Computed values

At the PET-OMat-S (machine-learned potential) level, Pd4 Ta1 Ti1 Zn2 (space group Cmmm) shows a transverse acoustic velocity vT in polycrystalline form of 2.365 km s⁻¹ and a θD from the mean sound velocity of 319.9 K.

According to DFT-PBEsol, Al2 As1 In1 P2 (space group Imm2) has a transverse acoustic velocity vT in polycrystalline form of 3.218 km s⁻¹ and a θD from the mean sound velocity of 376.9 K.

According to PET-OMat-S (machine-learned potential), Ag2 In2 S3 Se1 (space group Pm) has a transverse acoustic velocity vT in polycrystalline form of 1.605 km s⁻¹ and a θD from the mean sound velocity of 179.7 K.

According to DFT-PBEsol, La1 Lu3 S4 Se1 Te1 (space group P1) has a transverse acoustic velocity vT in polycrystalline form of 1.974 km s⁻¹ and a θD from the mean sound velocity of 216.4 K.

According to N12, Al1 As1 In2 P2 (space group P3m1) has a transverse acoustic velocity vT in polycrystalline form of 2.882 km s⁻¹ and a θD from the mean sound velocity of 331.1 K.

According to PET-MAD-S 1.6 (machine-learned potential), BaSr2MgAg2 (space group I4mm) has a transverse acoustic velocity vT in polycrystalline form of 1.700 km s⁻¹ and a θD from the mean sound velocity of 175.6 K.

At the DFT-PBEsol level, Br1 Cd1 Cl5 Rb1 Y1 (space group P1) shows a transverse acoustic velocity vT in polycrystalline form of 1.319 km s⁻¹ and a θD from the mean sound velocity of 137.6 K.

According to DFT (r2SCAN), Ba1 Mo1 O4 (space group I4₁/amd) has a transverse acoustic velocity vT in polycrystalline form of 1.724 km s⁻¹ and a θD from the mean sound velocity of 217.2 K. When Ba1 Mo1 O4 (I41/a) is measured, the Debye temperature is 295 K (calorimetric, relaxation calorimetry at very low temperatures).

According to EAM (force field), Au1 Co2 Fe2 Ti1 (space group Imm2) has a transverse acoustic velocity vT in polycrystalline form of 2.652 km s⁻¹ and a θD from the mean sound velocity of 374.6 K.

At the DFT-PBEsol level, O7 Ti2 Tl2 (space group C2/m) shows a transverse acoustic velocity vT in polycrystalline form of 2.177 km s⁻¹ and a θD from the mean sound velocity of 299.6 K.

At the SevenNet-l3i5+D3(BJ) (machine-learned potential) level, H2 Se1 Te1 Tl2 (space group P-1) shows a transverse acoustic velocity vT in polycrystalline form of 0.692 km s⁻¹ and a θD from the mean sound velocity of 77.49 K.

According to MACE-MPA-0 (machine-learned potential), Ge1 O16 Sn3 Zn8 (space group Cm) has a transverse acoustic velocity vT in polycrystalline form of 2.723 km s⁻¹ and a θD from the mean sound velocity of 399.8 K.

At the DFT-PBEsol level, As1 Mg2 P3 Si2 (space group C2) shows a transverse acoustic velocity vT in polycrystalline form of 3.388 km s⁻¹ and a θD from the mean sound velocity of 407.1 K.

At the DFT (r2SCAN) level, Co4Pt2Ni2AlSi3 (space group Fmm2) shows a transverse acoustic velocity vT in polycrystalline form of 2.690 km s⁻¹ and a θD from the mean sound velocity of 382.1 K.

At the PET-MAD-S 1.6 (machine-learned potential) level, Br6 Cs2 Fr1 K3 (space group C2/m) shows a transverse acoustic velocity vT in polycrystalline form of 1.391 km s⁻¹ and a θD from the mean sound velocity of 131.6 K.

According to DFT-PBEsol, Pt1 Si1 Ti1 (space group F-43m) has a transverse acoustic velocity vT in polycrystalline form of 2.859 km s⁻¹ and a θD from the mean sound velocity of 373.7 K.

According to PET-OMat-S (machine-learned potential), Co4 Ge1 Nb2 Si3 Ta2 (space group I-42m) has a transverse acoustic velocity vT in polycrystalline form of 3.329 km s⁻¹ and a θD from the mean sound velocity of 447.6 K.

At the DFT (r2SCAN) level, Co1 Fe3 Pd2 (space group P4/mmm) shows a transverse acoustic velocity vT in polycrystalline form of 2.848 km s⁻¹ and a θD from the mean sound velocity of 403.7 K.

At the PET-OMat-S+D3(BJ) (machine-learned potential) level, Cd1 Mg1 S1 Se1 (space group Pc) shows a transverse acoustic velocity vT in polycrystalline form of 1.888 km s⁻¹ and a θD from the mean sound velocity of 217.9 K.

At the DFT-PBEsol level, Pt1 S4 Sn1 (space group Imma) shows a transverse acoustic velocity vT in polycrystalline form of 2.268 km s⁻¹ and a θD from the mean sound velocity of 267.4 K.

At the DFT-PBEsol level, Mo3 Se8 Sn1 (space group R-3) shows a transverse acoustic velocity vT in polycrystalline form of 2.752 km s⁻¹ and a θD from the mean sound velocity of 332.6 K.

According to DFT-PBEsol, Br4 Cr1 Rb2 (space group I4/mmm) has a transverse acoustic velocity vT in polycrystalline form of 1.419 km s⁻¹ and a θD from the mean sound velocity of 148.4 K.

According to EAM (force field), Ag3 Al2 Cu2 Pt1 (space group Fmmm) (remark: doubtful: it relaxed to a cell whose proportions differ from the given one's by over 8%) has a transverse acoustic velocity vT in polycrystalline form of 2.190 km s⁻¹ and a θD from the mean sound velocity of 295.0 K.

At the PET-MAD-S 1.6 (machine-learned potential) level, MgCdSc8Zr2 (space group I4/mmm) shows a transverse acoustic velocity vT in polycrystalline form of 2.571 km s⁻¹ and a θD from the mean sound velocity of 295.9 K.